compound; symmetry; case; method; remark; result; measured
face-centered cubic platinum; -; -1.2% strain applied along the [001] axis; LAK; -; volume 16 Å³ per atom; unstrained Pt (Fm-3m): volume = 15.09 Å³/atom (diffraction)
ScAg5As; P4/mmm; +1% biaxial strain in the (001) plane; PBEsol; -; volume 19 Å³ per atom; -
trigonal WCrSi₄C₆; P3m1, No. 156; -; MS0; -; magnetic moment 0.2 μB per atom; -
TiPtAl2; P4/mmm; -; LDA; doubtful: it includes the strain energy of another functional's geometry; formation energy -0.7 eV per atom; -